crystal & space group & case & method & result & observed \\
\hline
lead mercury telluride (Pb3HgTe4) & P1, #1 & - & Hartree-Fock & theoretical smallest direct gap 5.465 eV & - \\
A-type La2O3 & - & -2% uniaxial strain along [11-20] & PBE0@PBE & theoretical smallest direct gap 6.570 eV & La2O3 (C-form, Ia-3): optical gap = 5.6 eV (film, onset of strong absorption, UV absorption edge) \\
barium strontium titanium oxide (BaSrTi2O6) & P4/mmm, #123 & -0.8% biaxial strain in the (001) plane & TPSS & theoretical smallest direct gap 2.152 eV & BaSrTi2O6 (alloy, Pm-3m): smallest direct gap = 3.96 eV (film, optical transmittance) \\
C7H13ClN2O5 & P21/c, #14 & +3.6% shear strain between [001] and [010] & HSE06+D3(BJ) & theoretical smallest direct gap 6.342 eV; shear stress 0.121 GPa & - \\
ramsdellite TiO2 & Pnma & - & DD-r²SCANH & theoretical smallest direct gap 4.636 eV & TiO2 (anatase, I41/amd): smallest direct gap = 3.5 eV \\
K2CdSiTe4 & Fmm2, #42 & +1.5% biaxial strain in the (010) plane & hybrid DFT (HSE06) & theoretical smallest direct gap 1.525 eV; hole mass (harmonic mean over directions) 0.612 m_e; energy relative to the unstrained cell 1.934 meV/atom; mean in-plane stress, positive in tension 0.602 GPa & - \\
yttrium phosphide (YP5) & P21/m, #11 & +3% uniaxial strain along [100] & hybrid DFT (HSE06) & theoretical smallest direct gap 1.350 eV; energy relative to the unstrained cell 5.503 meV/atom; uniaxial stress, positive in tension 2.879 GPa & - \\
BiSbSe3 & Cc, #9 & - & HSEsol & theoretical smallest direct gap 1.113 eV & - \\